First-principles data

SrNi2As2 (I4/mmm), -1.5% biaxial strain in the (100) plane
functional: HSE12s
N(E) within ~0.2 eV of EF: 0.349 states/eV per atom
strain-induced change in total energy: 4.331 meV atom⁻¹
average in-plane normal stress (+ tensile, − compressive): -2.772 GPa

AgCuAl2S4 (I-42m)
functional: AM05+U
hole conductivity effective mass (directional harmonic mean): 0.553 m_0

CsBrF6 (R-3m)
functional: PET-OMat-S+D3(BJ) (machine-learned potential)
remark: without LO-TO splitting
maximum zone-center phonon frequency (no LO-TO splitting): 537 cm⁻¹
observed: CsBrF6 (R-3): highest zone-centre phonon = 562 cm⁻¹ (powder, Raman)

RaSrSe2 (R-3m)
functional: r²SCAN
remark: doubtful: two programs disagree under PBEsol
hole conductivity effective mass (directional harmonic mean): 0.498 m_0